First-principles data

With r2SCAN, we obtain for YbAuSb [P63mc] (remark: without LO-TO splitting) a highest zone-center phonon frequency of 139 cm-1.
Calculations on BaMnSiSe4 [P21/m] with r2SCAN+rVV10 (remark: without LO-TO splitting) yield a highest zone-center phonon frequency of 457 cm-1.
With r2SCAN+rVV10, we obtain for MoOF4 [P21/c] (remark: without LO-TO splitting) a highest zone-center phonon frequency of 1084 cm-1.
With r2SCAN+rVV10, we obtain for BaSrNI [R-3m] (remark: without LO-TO splitting) a highest zone-center phonon frequency of 410 cm-1.
Calculations on ZrSnO4 [I41/a] with r2SCAN (remark: has imaginary modes; without LO-TO splitting) yield a highest zone-center phonon frequency of 725 cm-1.
Calculations on ReBr3 [R-3m] with r2SCAN+rVV10 (remark: without LO-TO splitting) yield a highest zone-center phonon frequency of 277 cm-1.
Calculations on MgIn4SnSe8 [R3m] with r2SCAN+rVV10 (remark: without LO-TO splitting) yield a highest zone-center phonon frequency of 262 cm-1.
With r2SCAN+rVV10, we obtain for HgCd3Te4 [P-4m2] (remark: without LO-TO splitting) a highest zone-center phonon frequency of 157 cm-1.
As measured, TiS3 (P21/m) has a highest zone-centre phonon of 559 cm⁻¹ (Ag diatomic S-S stretch, Raman). Calculations on TiS3 [P21/m] with r2SCAN+rVV10 (remark: without LO-TO splitting) yield a highest zone-center phonon frequency of 569 cm-1.
Calculations on Ta4Ni2N [Fd-3m] with r2SCAN (remark: without LO-TO splitting) yield a highest zone-center phonon frequency of 611 cm-1.
Calculations on PdP2O6 [C2/c] with r2SCAN (remark: has imaginary modes; without LO-TO splitting) yield a highest zone-center phonon frequency of 1289 cm-1.
With r2SCAN+rVV10, we obtain for C8H4N2O2 [P21/c] (remark: without LO-TO splitting) a highest zone-center phonon frequency of 3220 cm-1.
In experiments on TiO2 (rutile, P42/mnm), the highest zone-centre phonon is 826 cm⁻¹ (B2g, highest Raman-active mode). With r2SCAN, we obtain for brookite TiO2 (remark: without LO-TO splitting) a highest zone-center phonon frequency of 860 cm-1.
Calculations on molybdomenite (PbSeO3) with r2SCAN+rVV10 (remark: without LO-TO splitting) yield a highest zone-center phonon frequency of 794 cm-1.
Calculations on KMnPO3F3 [P21/c] with r2SCAN+U (remark: without LO-TO splitting) yield a highest zone-center phonon frequency of 1160 cm-1.
As measured, FeS2 (Pa-3) has a highest zone-centre phonon of 430 cm⁻¹ (pyrite, cubic, single crystal, 300 K, micro-Raman). Calculations on pyrite FeS2 with r2SCAN (remark: without LO-TO splitting) yield a highest zone-center phonon frequency of 448 cm-1.
Experiment gives YNbO4 (C2/c) a highest zone-centre phonon of 815 cm⁻¹ (M fergusonite (monoclinic), powder, Raman-active modes only, Raman spectroscopy). With r2SCAN, we obtain for fergusonite YNbO4 (remark: without LO-TO splitting) a highest zone-center phonon frequency of 811 cm-1.
Calculations on LaAu3(CN)6·3H2O [P63/mcm] with r2SCAN+rVV10 (remark: without LO-TO splitting) yield a highest zone-center phonon frequency of 3660 cm-1.
With r2SCAN, we obtain for CsPuTeO6 [Imma] (remark: without LO-TO splitting) a highest zone-center phonon frequency of 790 cm-1.
With r2SCAN, we obtain for antifluorite Mg2Pb (remark: without LO-TO splitting) a highest zone-center phonon frequency of 216 cm-1.
Calculations on Zr3Zn3C [Fd-3m] with r2SCAN (remark: without LO-TO splitting) yield a highest zone-center phonon frequency of 563 cm-1.
Calculations on C10H8MnN6O4S2 [P-1] with r2SCAN+rVV10 (remark: without LO-TO splitting) yield a highest zone-center phonon frequency of 3232 cm-1.
Calculations on Rb2V4O9 [P42/m] with r2SCAN+U (remark: without LO-TO splitting) yield a highest zone-center phonon frequency of 1026 cm-1.
With r2SCAN, we obtain for Sr(ClO3)2 [Fdd2] (remark: has imaginary modes; without LO-TO splitting) a highest zone-center phonon frequency of 1033 cm-1.